LDA gives NiCu2 (Fm-3m, no. 225) a volume of 13 Å³ per atom.

Measurements on SrSnO3 (Pnma) find a volume of 13.07 Å³/atom (diffraction). SevenNet-0 (machine-learned potential) predicts that cubic strontium stannate has a volume of 14 Å³ per atom.

As measured, Ag (Fm-3m) has a volume of 17.06 Å³/atom (diffraction). GFN1-xTB (tight binding) predicts that Ag (I4/mmm) (remark: doubtful: it relaxed to a cell whose proportions differ from the given one's by over 8%) has a volume of 19 Å³ per atom.

PET-MAD-S 1.6+D3(BJ) (machine-learned potential) predicts that Sn3MgO4 (Amm2, no. 38) (biaxial ε∥ = +0.8%, (001) plane) has a volume of 18 Å³ per atom.

MACE-MPA-0 (machine-learned potential) predicts that Li2InV (P6_3/mmc, no. 194) (2 GPa) has a volume of 19 Å³ per atom.

Experiment gives unstrained Nb3Ga (Pm-3n) a volume of 17.21 Å³/atom (diffraction). PBE gives A15 Nb3Ga (Pm-3n) (-1.5% uniaxial strain along [001]) a volume of 17 Å³ per atom.

PBE gives NbW6 (C2/m, no. 12) (biaxial ε∥ = +1%, (001) plane) a volume of 17 Å³ per atom.

PET-OMat-S+D3(BJ) (machine-learned potential) predicts that InSbNi2O6 (R3, no. 146) (biaxial ε∥ = -2%, (0001) plane) has a volume of 11 Å³ per atom.